First-principles data

When Y6C2O2N (space group C2/m) is calculated with r²SCAN, the volume is 16.7 A^3/atom.

When SnSrTeO6 (space group P312) is calculated with HSE, the volume is 14.6 A^3/atom.

When TaSn2Pb4SbO13 (space group C2) is calculated with r²SCANh, the volume is 14.1 A^3/atom.

We ran r²SCAN on In14Ag3Rh12 (space group P-3m1) and found that its volume is 17.2 A^3/atom.

When ZnSi3SbAs (space group P-3m1) is calculated with r²SCAN+rVV10, the volume is 23.2 A^3/atom.

When V2CoNa2RbO8 (space group P-3m1) is calculated with r²SCAN+rVV10, the volume is 12.6 A^3/atom.

When Bi3LuO6 (space group P2_1/c) is calculated with r²SCAN, the volume is 15.3 A^3/atom.

We ran GGA-PBEsol on BeCu (space group P4/nmm) and found that its volume is 9.5 A^3/atom. When BeCu (Pm-3m) is measured, the volume is 9.82 Å³/atom (diffraction).

When ZnHgCuAgI6 (space group C2) is calculated with r²SCAN+rVV10, the volume is 34.5 A^3/atom.

When Ni9Sr (space group P-1) is calculated with r²SCAN, the volume is 14.7 A^3/atom.

When AlZnPt2GeSi (space group Pnma) is calculated with r²SCAN, the volume is 16.8 A^3/atom.

We ran r²SCAN on PaAs (space group Fm-3m) and found that its volume is 24.1 A^3/atom.

We ran r²SCAN on Li2SnSiTe4 (space group I-42m) and found that its volume is 29.2 A^3/atom.

We ran r²SCAN+rVV10 on RbNbSe2 (space group P63/mmc) and found that its volume is 23.7 A^3/atom.

When Mg4SiAs (space group Cmmm) is calculated with r²SCAN, the volume is 24.4 A^3/atom.

We ran HSE on TiCa2GeO6 (space group R3) and found that its volume is 11.8 A^3/atom.

When hexagonal MnK2F6 is calculated with r²SCAN+U, the volume is 14.3 A^3/atom.

When Ti5La2O13 (space group Pba2) is calculated with r²SCAN, the volume is 11.5 A^3/atom.

When wurtzite AlP (space group P63mc) is calculated with HSE, the volume is 20.6 A^3/atom.

We ran GGA-PBEsol on BaTe2 (space group I4/mmm) and found that its volume is 38.2 A^3/atom.

We ran r²SCAN on NiCo7 (space group P-6m2) and found that its volume is 10.6 A^3/atom.

When CuYO3 (space group Pnma) is calculated with r²SCAN+U+rVV10, the volume is 11.2 A^3/atom.

When NaLiSi2 (space group C2/c) is calculated with r²SCAN, the volume is 22.1 A^3/atom.

We ran HSE on Sc(C2H3O3N2)(OH)F (space group P-1) and found that its volume is 14.9 A^3/atom.

We ran r²SCAN on MoNb6TiC8 (space group Fm-3m) and found that its volume is 11.0 A^3/atom.

We ran r²SCAN on VInO4 (space group I4_1/amd) and found that its volume is 12.2 A^3/atom. Experimentally, VInO4 (Cmcm) has a volume of 13.53 Å³/atom (diffraction).

We ran HSE on Rh2Al4O9 (space group P6_3/mmc) and found that its volume is 9.5 A^3/atom.

When Ga4Si2As2TeSe3 (space group P3m1) is calculated with vdW-DF3-opt2, the volume is 24.9 A^3/atom.

When IrMgCa4 (space group F-43m) is calculated with r²SCAN, the volume is 30.1 A^3/atom.

We ran r²SCAN on FeNi2S2 (space group C2) and found that its volume is 13.8 A^3/atom.

When CuBiTe2 (space group P3m1) is calculated with r²SCAN, the volume is 29.6 A^3/atom.

We ran r²SCAN on ZnSi2C2 (space group R-3m) and found that its volume is 12.5 A^3/atom.